DFT results

At the LDA level, Cd2Zn2SeTe3 [Pmm2, No. 25] shows an electron band mass of 0.04 m0.

According to PBEsol, Sc4C3N [Pm-3m, No. 221] has a mean atomic volume of 12.1 A^3/atom.

According to r2SCAN, NiAgCu2(110) [P4mm, No. 99] (film 7.6 angstroms in thickness) has a work function of 4.59 eV.

According to PET-OMat-S (machine-learned potential), a neutral Zr vacancy (V(Zr)) in Ba2ZrTiO6 [Fm-3m, No. 225] (40-site supercell, all Δμ = 0 relative to the elemental phases) has an E_form of 14.65 eV.

At the PBE level, Hf2Ga(101) [I4/mcm, No. 140] (film 10.4 angstroms in thickness) shows a work function of 3.70 eV.

In experiments on WS2 (R3m), the ionisation energy is 5.74 eV (film, 1 layer). According to rev-vdW-DF2, a nanosheet of 2H-tungsten(IV) sulfide [P6_3/mmc, No. 194] (1 ML) has an ionisation energy of 5.92 eV.

At the PBE level, Zr12MnNiTe4 [P-62m, No. 189] shows a ρ of 7.434 g/cm³, an average nearest-neighbor distance of 2.812 Å, a cell parameter a of 7.811 Å, a lattice parameter c of 7.265 Å, an average bond length from Mn to its 6 closest atoms of 2.583 Å and an average bond length from Ni to its 6 closest atoms of 2.640 Å.

At the PBE level, IrPd2NiGe2(001) [P-4m2, No. 115] (film 19.3 angstroms in thickness) shows an electronic DOS in a window of about ±0.2 eV centered on the Fermi energy of 0.466 states/eV per atom.

According to SevenNet-l3i5 (machine-learned potential), TaNbW2Mo2 [Amm2, No. 38] has a minimum optical phonon frequency ω_min at the Γ point (imaginary modes negative) of 92.10 cm⁻¹.

At the r2SCAN+rVV10 level, TiZrCN [P4/mmm, No. 123] (remark: doubtful: it includes the strain energy of another functional's geometry) shows an enthalpy of formation of -1.49 eV/atom.

According to PBEsol, a neutral Ga vacancy in spinel ZnGa2O4 [Fd-3m] (28-atom cell, from the pure elements) has an E_form of 9.19 eV.

At the r2SCAN level, neutral antisite Ge on the Pb sublattice (Ge(Pb)) in PbSi2Ge3 [P3m1, No. 156] (24-site supercell, all Δμ = 0 relative to the elemental phases) (remark: doubtful: it includes the strain energy of another functional's geometry) shows an E_form of -0.59 eV.